GGA-PBEsol gives the (11-20) surface of AgAlTe2 (P3m1) (8.8 Å film) an ionization potential (IP) of 5.30 eV.
Experiment gives bulk Cd5SeTe4 (alloy, F-43m) a band gap of 1.43 eV (photoluminescence). HSE gives the (11-20) surface of Cd5SeTe4 (R3m) (9.2 Å film) a calculated E$_g$ (direct) of 2.092 eV.